| crystal | symmetry | system | method | calculated Eg (direct) [eV] | experimental value |
|---|---|---|---|---|---|
| InGaO3 | R-3, rhombohedral | - | HSE06@PBE | 3.506 | InGaO3 (β-Ga2O3 type, C2/m): band gap = 3.3 eV (approximate) |
| Se2SiO6 | P2_1/c, monoclinic | (010) face, t_film = 6.5 Å | hybrid DFT (HSE06) | 3.799 | - |
| ordered WSe0.5Te1.5 | C2/m, monoclinic | two-dimensional crystal, 1L | GLLB-SC | 1.677 | - |
| AlGaNP | P3m1, trigonal | (11-20) face, t_film = 5.2 Å | DFT (PBEsol) | 1.347 | - |
| SnPbSeTe | R3m, rhombohedral | (11-20) face, t_film = 4.4 Å | DFT (r2SCAN) | 1.505 | - |
| ScYN2 | P4/mmm, tetragonal | (110) face, t_film = 14.2 Å | hybrid DFT (HSE06) | 1.056 | - |
| AlH3 | R-3c, rhombohedral | (11-20) face, t_film = 6.6 Å | hybrid DFT (HSE06) | 3.890 | bulk AlH3 (R-3c): optical gap = 3.72 eV (powder, UV-vis diffuse reflectance absorption edge) |
| rock-salt PbSe | Fm-3m, cubic | - | hybrid DFT (HSE06) | 0.715 | smallest direct gap = 0.29 eV (rocksalt, 300 K) |
| ordered Ga0.8Al0.2As | Cm, monoclinic | - | DFT (LDA) | 0.472 | Ga0.8Al0.2As (alloy, F-43m): band gap = 1.76 eV (film, low temperature, -400 mV bias, photocurrent onset) |
| SnMg2SiN4 | I-4, tetragonal | (100) face, t_film = 11.8 Å | HSE06@PBE | 0.577 | - |
| In2Te5 | Cmc2_1, orthorhombic | - | PBE+D3(BJ) | 0.805 | - |
| SnPbSSe | R3m, rhombohedral | (11-20) face, t_film = 8.4 Å | HSEsol | 1.532 | - |